formula & space group & theory & bulk modulus [GPa] & experimental value \\
\hline
tetragonal Ba$_{4}$SSe$_{3}$ & No. 123 & DFT (PBEsol) & 42 & - \\
rhombohedral InGa$_{3}$PSb$_{3}$ & No. 160 & PET-OMat-S (machine-learned potential) & 47 & - \\
tetragonal YRh$_{2}$NiB & No. 123 & HISS & 196 & - \\
alpha-Bi & - & PET-OMAD-S (machine-learned potential) & 34 & bulk modulus 34.2 GPa (at 4.2 K, from ultrasonic wave velocities, on a single crystal) \\
rhombohedral Bi$_{2}$RuAlO$_{6}$ & No. 148 & DFT (PBEsol) & 160 & - \\
V & Im-3m & DFT (r2SCAN) & 194 & bulk modulus 155 GPa (bcc) \\
tetragonal Cs$_{2}$SrSnTe$_{4}$ & No. 121 & DFT (PBEsol) & 15 & - \\
trigonal CsGaAsH & No. 156 & DFT (PBEsol) & 34 & - \\
tetragonal Sr$_{2}$Ag$_{2}$CoO$_{2}$S$_{2}$ & No. 139 & DFT (r2SCAN) & 80 & - \\
triclinic Sn$_{3}$As$_{2}$SeS$_{5}$ & No. 1 & PET-OMat-S (machine-learned potential) & 32 & - \\
Sr2WO5 & C2/c & DFT (LDA) & 113 & - \\
Nb4InC2O & P-6m2 & DFT (PBEsol) & 199 & - \\